SrBr2·6H2O (P321): calculated and measured properties

### Density
| source | value | notes |
|---|---|---|
| r2SCAN+rVV10 | 2.52 g/cm³ | calculated |
| expt. | 2.35 g/cm³ | hexagonal |

### Formation energy
| source | value | notes |
|---|---|---|
| r2SCAN+rVV10 | -1.285 eV/atom | calculated |
| expt. | -2527 kJ/mol for SrBr2(H2O)6, or -1.247 eV/atom | formation enthalpy, single crystal |
| expt. | -2528 kJ/mol for SrBr2(H2O)6, or -1.248 eV/atom | formation enthalpy, 298.15 K |

### Volume
| source | value | notes |
|---|---|---|
| r2SCAN+rVV10 | 11.14 Å³/atom | calculated |
| expt. | 11.54 Å³/atom | 291 K, diffraction |